DFT results

[r2SCAN meta-GGA] zirconium aluminum nitride Zr2AlN [P6_3/mmc], (10-10) surface (remark: on (10−10), next to Al and Zr): r2SCAN dissociative adsorption energy of H2 (adjacent fragments) = -1.93 eV
[HSE06 hybrid DFT] Zn2SnO4 [R-3]: theoretical Eg (direct) = 2.86 eV, theoretical energy gap including spin-orbit interaction = 2.86 eV
[DFT-LDA] intermetallic Sr8HgBi5 [I-4]: magnetic moment per atom = 0.00 μB/atom
[r2SCAN, against HSE06's band edges] zirconium tin oxide ZrSnO4 [Cmmm], bismuth dopant on a tin site: donor level below the CBM = 1.77 eV, acceptor level above the VBM = 2.13 eV, energy separation between the deepest defect level and the nearest band edge = 1.77 eV
[r2SCAN meta-GGA] YAgTeS [P21]: magnetic moment per atom = 0.00 μB/atom
[G0W0 with spin-orbit coupling] ordered Mg0.75Cd0.25Te [P-4m2]: theoretical Eg = 3.14 eV; vs expt.: Mg0.75Cd0.25Te (alloy, F-43m): band gap = 2.8 eV (film)
[r2SCAN meta-GGA] zirconium niobium carbide ZrNbC [Pnma]: volume per atom = 15.6 Å^3/atom
[r2SCAN meta-GGA] nickel vanadium telluride NiVTe2 [Pmna]: formation energy = -0.41 eV atom⁻¹
[r2SCAN+rVV10] intermetallic Pd13Sn2 [P-1] (remark: 64% if the elements aren't told apart): dominant facet family's share of the equilibrium crystal shape (ECS) area = 17 %
[r2SCAN meta-GGA] intermetallic Ru2CrSn [Fm-3m]: volume per atom = 14.8 Å^3/atom
[HSE06 hybrid DFT] Sr5Nb4O15 [P-3c1]: theoretical Eg (direct) = 4.43 eV, theoretical energy gap including spin-orbit interaction = 4.39 eV; vs expt.: band gap = 4.04 eV (powder, diffuse reflectance onset), optical gap = 4.04 eV (at an unstated temperature, from the onset of diffuse reflectance, on a powder)
[r2SCAN, against HSE06's band edges] ordered In1.5Ga0.5O3 [Ia-3], copper interstitial: energy separation between the deepest defect level and the nearest band edge = 1.26 eV
[r2SCAN meta-GGA] (010) intermetallic Ti2Zn2Al surface [Cmmm]: specific surface energy = 1.70 J m⁻²
[HSE06 hybrid DFT] sodium terbium selenide NaTbSe2 [R-3m] (remark: 4f levels left out): theoretical Eg (direct) = 3.59 eV
[RPBE] (10-10) Zr2GeTe surface [P6_3/mmc]: adsorption energy of intact N2 (RPBE) = -0.43 eV
[r2SCAN meta-GGA] lithium strontium iron nitride LiSr2Fe2N3 [C2/c], (010) surface: specific surface energy = 1.15 J m⁻²
[r2SCAN meta-GGA] tetragonal Fe3B [I-4]: G = 95 GPa, Young's modulus (Y) = 246 GPa; vs expt.: Fe3B (amorphous): Young's modulus = 175.5 GPa (293 K)
[r2SCAN+rVV10] dysprosium iron boride DyFeB [P4/nmm]: layer exfoliation energy = 109.3 meV Å⁻², E_exf (no vdW term) = 90.66 meV Å⁻²
[r2SCAN meta-GGA] (100) intermetallic La3RhIr surface [C2/m]: specific surface energy = 0.76 J m⁻²
[HSE06+D3] Mg8In8OSe16S3 [P-3m1]: volume per atom = 23.2 Å^3/atom
[r2SCAN+U] MnSiO3 [P21/c]: energy cost of the most favourable interchange of two atoms of different species = 2.28 eV
[r2SCAN+U] low-temperature orthorhombic La2NiO4, beryllium interstitial: relaxation volume Ω_rel of an interstitial beryllium atom = 8.1 Å3, ΔM_tot of the cell on adding one Be atom = 2 μB
[r2SCAN meta-GGA] calcium titanium nitride CaTi2N3 [Immm]: volume per atom = 11.8 Å^3/atom
[HSE06 hybrid DFT] potassium sodium chloride K2NaCl3 [P-3m1]: theoretical Eg (direct) = 6.43 eV